Simulation summary

* V2Mn4BeAl (P4/nmm): r²SCAN energy of formation -0.24 eV/atom
* Li9BN4 (P2/m, No. 10): r²SCAN energy of formation -0.63 eV/atom
* Ni2O3(ClO4) (P-3, No. 147): r²SCAN energy of formation -0.47 eV/atom
* potassium sodium gold oxide (KNa2AuO2) (Pnnm, No. 58): r²SCAN energy of formation -1.21 eV/atom
* lithium indium selenide (LiInSe2) (C222, No. 21), ISPIN = 1: r²SCAN energy of formation -1.05 eV/atom
* La-Pt-Al compound LaPtAl3 (I4mm, No. 107): r²SCAN energy of formation -0.92 eV/atom
* palladium tin fluoride (PdSnF6) (R-3, No. 148): r²SCAN energy of formation -2.23 eV/atom
* scandium magnesium iron silicide (Sc3MgFe2Si4) (Cm, No. 8): r²SCAN energy of formation -0.59 eV/atom
* BaCdO2 (Pnma): r²SCAN energy of formation -2.05 eV/atom
* U-Pd-Sn compound UPdSn (P6_3mc, No. 186): r²SCAN energy of formation -0.55 eV/atom
* Cs2UOCl4 (P4/mmm, No. 123): r²SCAN energy of formation -2.55 eV/atom
* barium bismuth oxide (Ba2Bi2O5) (P2_1/m, No. 11): GGA-PBE energy of formation -1.94 eV/atom
* NdPO4 (P2_1/c, No. 14): r²SCAN energy of formation -3.26 eV/atom; vs expt.: formation enthalpy = -1965 kJ/mol (monazite, powder, 298.15 K, high temperature drop solution calorimetry)
* Ca2(O2)3 (R-3c, No. 167): r²SCAN energy of formation -1.47 eV/atom
* TlTi2SbO6 (R3, No. 146): r2SCAN+rVV10 energy of formation -2.50 eV/atom
* Rb2SnI6 (Fm-3m): r2SCAN+rVV10 energy of formation -1.00 eV/atom
* OsC3O3I3 (P-1): r2SCAN+D3 energy of formation -0.57 eV/atom
* Ra2MnIF5 (Immm): HSE energy of formation -3.24 eV/atom
* barium bismuth tantalum oxide (Ba2BiTaO6) (R-3, No. 148): HSE energy of formation -2.57 eV/atom
* thallium silver tin telluride (Tl2Ag2SnTe4) (Fmm2, No. 42): HSE energy of formation -0.28 eV/atom
* vanadium silicide (V3Si) (P6_3/mmc, No. 194): GGA-PBE energy of formation -0.29 eV/atom; vs expt.: V3Si (cubic, Pm-3n): formation enthalpy = -150.7 kJ/mol, or -0.3905 eV/atom
* kagome FeSn: GGA-PBE energy of formation 0.00 eV/atom
* lanthanum actinium molybdenum nitride (LaAcMo2N6) (Pmc2_1, No. 26): r2SCAN+D4 energy of formation -1.15 eV/atom
* Ba3Tm2O6 (C2/m): HSE energy of formation -3.08 eV/atom